Calculated properties

At the PET-OMat-S (machine-learned potential) level, Sc3In2N5 in Immm shows a lowest optical-branch frequency at the BZ center (negative for an imaginary mode) of 107.0 cm-1. At the MACE-MPA-0 (machine-learned potential) level, trigonal CdZn3Se4 in P3m1 shows a V/N of 25.3 Å³ per atom. At the SevenNet-l3i5 (machine-learned potential) level, cubic K2CuAsCl6 in Fm-3m (on the lattice of K2CuSbCl6) (remark: without LO-TO splitting) shows a highest Γ-point phonon frequency of 230 cm-1. At the PBE level, paraelectric LN shows an E − E(R3c) of 29.56 meV/atom. At the PBEsol level, tetragonal Ta5Ge3 in I4/mcm (+3.6% biaxial strain in the (001) plane) shows a lattice strain Δd/d0 of the (001) planes of -2.855 %. At the LDA level, MgGeN2 in P3m1 shows a formation energy per atom of -0.66 eV atom⁻¹. At the PET-OMAD-S (machine-learned potential) level, γ-pentaniobium trisilicide shows a V/N of 16.0 Å³ per atom. When Nb5Si3 (I4/mcm) is measured, the volume is 15.91 Å³/atom (diffraction). At the PBEsol+SOC level, hexagonal tungsten dinitride in P6_3/mmc shows a V/N of 9.5 Å³ per atom. Measurements on WN2 (R-3m) find a volume of 13.18 Å³/atom (diffraction).